DFT results

OFR2 run on YPd2Zn3 [P6/mmm] finished: electronic density of states near the Fermi level (within about 0.2 eV) = 0.548 states/eV per atom
DFT (LDA) run on Al₅SiS₄ [I4/m, tetragonal] finished: volume per atom = 16.6 Å³ per atom
rVV10 run on C16H8F6O6S2 [P-1], at 6 GPa (remark: doubtful: the cell isn't fully relaxed) finished: calculated lowest direct band-gap energy E_dir = 1.474 eV
DFT-HSE06 run on AgAu₂Sb [P4/mmm, tetragonal] finished: electronic density of states near the Fermi level (within about 0.2 eV) = 0.272 states/eV per atom, mean carrier speed at the Fermi energy = 11.82 10⁵ m/s
rSCAN run on HfVCN [R3m, rhombohedral] (remark: doubtful: it includes the strain energy of another functional's geometry) finished: ΔHf = -1.21 eV per atom
GFN1-xTB (tight binding) run on B5P3As2 [C2] finished: volume per atom = 12.4 Å³ per atom
PET-OMat-S (machine-learned potential) run on CaCuP [Amm2] finished: θD from the mean sound velocity = 427.6 K
MS2 run on RhSrRbF₆ [F-43m, cubic] (remark: doubtful: it includes the strain energy of another functional's geometry) finished: ΔHf = -2.56 eV per atom
DFT-HSE06 run on HgZn₂Co₃Zr₃ [Amm2, orthorhombic], -4.5% isotropic strain within the (001) plane finished: net spin moment = 0.36 μB/atom
HSE12s run on SnCd₂Pb₂Se₅ [P-1, triclinic], at 4 GPa finished: calculated lowest direct band-gap energy E_dir = 1.310 eV
DFT-PBEsol run on PtCoW₂Nb₄ [R-3m, rhombohedral] finished: electronic density of states near the Fermi level (within about 0.2 eV) = 0.943 states/eV per atom, near-EF spin polarization = -1.45 %, largest atomic spin magnetic moment = 1.152 μB
DFT-PBEsol run on Co₃Ta [I4/mmm, tetragonal], lattice parameters set to TaIr₃ values finished: isotropic aggregate VS = 2.174 km s⁻¹, θD from the mean sound velocity = 291.9 K
DFT-r2SCAN run on GaPb₂O₃Br [P4/nmm, tetragonal], at 9 GPa finished: CBM effective mass = 0.32 m_0
DFT-HSE06 run on Al3BAs3Sb [Amm2], -1% uniaxial strain along [001] finished: maximum first-shell Sb–neighbour separation r_max = 2.645 Å, average transverse strain = 0.310 %
SevenNet-l3i5 (machine-learned potential) run on Rh₂Cu₂WNb [Imm2, orthorhombic] finished: lowest Γ-point phonon frequency excluding acoustic modes (imaginary reported as negative) = -53.03 1/cm
N12-SX run on AgInTe2 [I-42d] finished: calculated band gap = 0.89 eV; vs experiment: band gap = 1.0 eV (approximate)
PBEsol+D3 run on AuLa₂LiO₂Se₂ [P-4m2, tetragonal] finished: isotropic shear modulus μ (Hill approximation) = 38.28 GPa, Young's modulus (Voigt–Reuss–Hill average) = 99.63 GPa, stiffness matrix element C11 = 154.6 GPa, stiffness matrix element C12 = 52.68 GPa, stiffness matrix element C13 = 60.87 GPa
BEEF-vdW run on Sn₂CaTe₃ [P-3m1, trigonal], -2% isotropic strain within the (0001) plane finished: CBM effective mass = 0.18 m_0
DFT (LDA) run on ZrCoNiZn [F222], +1.5% biaxial strain in the (110) plane finished: electronic density of states near the Fermi level (within about 0.2 eV) = 0.647 states/eV per atom, mean carrier speed at the Fermi energy = 3.285 10⁵ m/s
DFT-r2SCAN run on CuYTe₂ [C2/m, monoclinic] finished: bulk modulus B0 = 44 GPa
DFT-HSE06 run on ScAl3BN5 [R3m] finished: volume per atom = 10.3 Å³ per atom
DFT-PBEsol run on Mn2CoGe [P4/mmm], +3% biaxial strain in the (001) plane, other dimensions held finished: net spin moment = 1.37 μB/atom; vs experiment: unstrained Mn2CoGe (F-43m): saturation moment per atom = 0.7475 μB (polycrystal, 5 K, SQUID)
PBEsol0 run on SrPdS [I41md] finished: calculated lowest direct band-gap energy E_dir = 1.645 eV
rev-vdW-DF2 run on SnMgS₃ [R-3, rhombohedral] finished: CBM effective mass = 0.15 m_0